{"formula": "CdMnTe2", "sg": "Cm", "measured": "CdMnTe2 (alloy, F-43m): band gap 2.1 eV (293 K, optical absorption edge)", "xc": "DFT-HSE06", "computed bandgap [eV]": 2.28}
{"formula": "Cs2TlBiBr6", "sg": "I4/mmm", "xc": "DFT-PBE", "computed bandgap [eV]": 1.75}
{"formula": "InAl3P4", "sg": "R3m", "case": "+0.75% biaxial strain in the (10-10) plane", "xc": "WC", "computed bandgap [eV]": 0.98}
{"formula": "HfVTe4", "sg": "P2/m", "xc": "HSEsol", "computed bandgap [eV]": 0.00}
{"formula": "Ca1 O7 Sr2 Zr2", "sg": "I4mm, no. 107", "case": "using the Sr2CaTi2O7 cell parameters", "xc": "DFT-PBE", "computed bandgap [eV]": 3.36}
{"formula": "Cd2 Se1 Te1", "sg": "P3m1, no. 156", "case": "(0001) biaxial strain, ε = -0.8%", "xc": "LAK", "computed bandgap [eV]": 0.95}
{"formula": "CdZnTe2", "sg": "R3m", "case": "-3.6% biaxial strain in the (0001) plane", "xc": "PBE+D3", "computed bandgap [eV]": 0.59}
{"formula": "La1 Pb3", "sg": "Pm-3m, no. 221", "case": "using the LaSn3 cell parameters", "measured": "unstrained La1 Pb3 (Pm-3m): band gap 0 eV (a metal, no gap)", "xc": "PBE+SOC", "computed bandgap [eV]": 0.00}
{"formula": "N1 Na3", "sg": "P6_3/mmc, no. 194", "xc": "HSE03", "computed bandgap [eV]": 0.00}
{"formula": "In5AlAs6", "sg": "Cm", "case": "+3% uniaxial strain along [100]", "xc": "HSE06+D3(BJ)", "computed bandgap [eV]": 0.52}
{"formula": "ScAlN2", "sg": "P4/mmm", "xc": "r²SCAN0", "computed bandgap [eV]": 2.90}
{"formula": "In1 N6 Sc4 Y1", "sg": "Pm, no. 6", "xc": "DFT-PBEsol", "computed bandgap [eV]": 0.46}